Simulation summary

With r²SCAN, we obtain for orthorhombic RuB2 a V/N of 9.0 Å³/atom. Measurements on it find a volume of 8.97 Å³/atom (diffraction).

Calculations on Al2InLuO6 (R3) with r²SCAN yield a V/N of 10.1 Å³/atom.